Calculated properties

Bi₂NiO₆ [P4₂/mnm]
functional: r2SCAN+U
capacity on filling it with Li: 91 mAh/g

NdCoAsH(1 0 2) [P4/nmm]
functional: r2SCAN meta-GGA
work function: 3.76 eV

Sr2NiTeO6 [P-1]
functional: HSE06 hybrid DFT
largest atomic moment: 1.73 μB
magnetisation: 0.00 T
lead of parallel spins over the best other order: -18 meV per magnetic atom

2H-WS2 [P63/mmc], no spin
functional: r2SCAN meta-GGA
volume: 19.1 Å³/atom
experiment: WS2 (P63/mmc): volume = 17.68 Å³/atom (diffraction)

BaZnVF7 [P21/c]
functional: r2SCAN+rVV10
remark: the magnetic order is undecided
net magnetic moment: 0.20 μB/atom

Sr₃MnTiO₇ [Cmcm]
functional: r2SCAN+U
shear modulus: 95 GPa
Young's modulus: 236 GPa

LiLaBi₂ [P4/nmm]
functional: r2SCAN+rVV10
volume: 28.2 Å³/atom

Sc₂Mg [Cmcm]
functional: GGA-PBEsol
volume: 23.0 Å³/atom

iron monoarsenide(112̄2) [P6₃/mmc]
functional: r2SCAN meta-GGA
surface energy: 0.87 J/m2

Pd4Cu3 [C2/m], (20-3) surface
functional: r2SCAN meta-GGA
work function: 4.97 eV

ZrTi5N4 [C2/m], interstitial S
functional: r2SCAN meta-GGA
binding energy of one added S atom: 1.46 eV
volume that one added S atom takes up: 12.1 Å³
change of the cell's net moment with one S atom added: 0.00 μB

Lu₈Bi₇O₂₈(AsO₄) [C2]
functional: r2SCANh
formation energy: -2.20 eV/atom

BiMoO₄ [P2/c]
functional: r2SCAN meta-GGA
computed band gap: 0.40 eV

columbite magnesium metaniobate
functional: r2SCAN+U, scaled to measurement
energy of Mn²⁺'s emission from r2SCAN+U: 1.73 eV

PbBi₄S₇(2 0 1) [Cm]
functional: r2SCAN+rVV10
surface energy: 0.50 J/m2

La₆MoO₁₂ [R3̄]
functional: the study of doping limits (r2SCAN, against HSE06's band edges)
n-type doping limit below the conduction-band bottom: 0.64 eV
p-type doping limit above the valence-band top: 1.36 eV

SmAg₃Te₃ [R3̄]
functional: r2SCAN+rVV10
remark: 4f moments left out
net magnetic moment: 0.00 μB/atom

AgZnInSe₃ [C222₁], carriers: both
functional: HSE06 with spin-orbit coupling where it matters, over all directions
mean electron effective mass: 0.12 m_e

LiGe₂N₃ [Imm2]
functional: the study of doping limits (r2SCAN, against HSE06's band edges)
p-type doping limit above the valence-band top: 0.52 eV
n-type doping limit below the conduction-band bottom: 0.11 eV

hcp Y [P63/mmc], (20-21) surface
functional: r2SCAN meta-GGA
surface energy: 1.04 J/m2

ScHf₅(101̄0) [P6̄2m]
functional: r2SCAN meta-GGA
adsorption energy of whole H2 in r2SCAN: -0.30 eV

lithium triniobate [P2₁/c], titanium on the niobium site
functional: r2SCAN, against HSE06's band edges
defect's donor level, below the conduction-band bottom: 3.36 eV
defect's acceptor level, above the valence-band top: 1.28 eV
defect's deepest level, from the nearer band edge: 1.28 eV
peak of the defect's emission: 2.14 eV
defect's classical barrier to capture: 0.79 eV

Al₂GeTe [I4̄2d]
functional: HSE06 hybrid DFT
volume: 26.8 Å³/atom

double perovskite La₂ZnIrO₆, neutral vacancy on the oxygen sublattice, O-rich growth conditions
functional: r2SCAN meta-GGA
formation energy: 3.81 eV